Compound & Space group & Case & Method & Volume [Å³/atom] & measured \\
\hline
zinc-blende SiGe & F-43m & -0.75% biaxial strain in the (001) plane & PET-OMAD-S (machine-learned potential) & 21.0 & - \\
YSc₆InN₈ (yttrium scandium indium nitride) & C2/m & +2.4% uniaxial strain parallel to [001] & PBE & 12.3 & - \\
HfSe₂Te₂Ti & P2/m & - & r2SCAN & 27.7 & - \\
calcite-type AlBO₃ & - & - & PBE & 8.1 & volume = 7.91 Å³/atom (diffraction) \\
Ba₂ZrPbO₆ (barium zirconium lead oxide) & P4/mmm & pressurized to 8 GPa & PET-OMAD-S (machine-learned potential) & 14.4 & - \\
GeN₈Si₅ & Pm & (001) biaxial strain, ε = -2% & PBEsol & 10.5 & - \\
C11b AlCr₂ & - & - & PBEsol & 12.3 & - \\
In & R-3m & - & MACE-MPA-0 (machine-learned potential) & 27.3 & In (I4/mmm): volume = 26.02 Å³/atom (diffraction) \\